Computed values

[r²SCAN+rVV10] MgSnAsP in Cc, (001) surface: E_surf = 0.93 J/m²
[DFT-r2SCAN] CaSiO₃ in Pbca, no. 61: shear modulus G = 51 GPa, Young's modulus = 128 GPa
[r²SCAN+rVV10] ZnInPSe in R3m, no. 160: lattice contribution to the thermal conductivity at 300 K, maximized over direction (Boltzmann equation, r2SCAN functional) = 16.43 W/(m·K)
[DFT-r2SCAN] K₃Nb(O₂)₄ in I4̄2m, no. 121, (101)-oriented surface: VBM depth below vacuum = 4.09 eV
[DFT-r2SCAN] Tb₂PtAl₄Ge₂ in I4/mmm, no. 139: minimum over directions of the r2SCAN phonon-limited resistivity ρ at 300 K = 23.00 μΩ·cm
[r²SCAN+U] Cu₂CoB₂O₆ in P2₁/c, no. 14: average volume per atom = 9.9 Å³ per atom; vs measured: volume = 9.90 Å³/atom (diffraction)
[DFT-r2SCAN] Hf₆N in P3̄1m, no. 162: magnetic moment = 0.00 μB per atom
[r²SCAN+rVV10] PdTeI₂ in P1̄, no. 2: E_form = -0.27 eV/atom